First-principles data

- A15 Nb3Ir: PBE volume 17.2 Å³/atom [experimental value: volume 16.92 Å³/atom (diffraction)]
- rock-salt CdS in Fm-3m, #225: MACE-MPA-0 (machine-learned potential) volume 20.9 Å³/atom [experimental value: CdS (F-43m): volume 24.81 Å³/atom (diffraction)]